DFT results

According to r²SCAN + SOC, SiH₂Cl₂ (Fdd2) has a SOC-induced valence-band spin splitting of 0.00 meV and a spin splitting of the conduction band of 0.00 meV.
At the r²SCAN level, SrGaAl (P6̄m2) shows a ρλ along the worst axis of 38.8 ×10⁻¹⁶ Ω m².
At the r²SCAN+U level, TlCuPdF₅ (Imma) shows a ⟨V_Bader⟩(Tl) of 30.1 Å^3, a ⟨V_Bader⟩(Cu) of 8.7 Å^3, a ⟨V_Bader⟩(Pd) of 16.8 Å^3 and a ⟨V_Bader⟩(F) of 13.6 Å^3.
According to r²SCAN+rVV10, C₁₂H₁₄BiBr₅N₂ (P2₁) has a V/N of 13.9 Å³ per atom. Experiment gives it a volume of 14.14 Å³/atom (293 K, diffraction).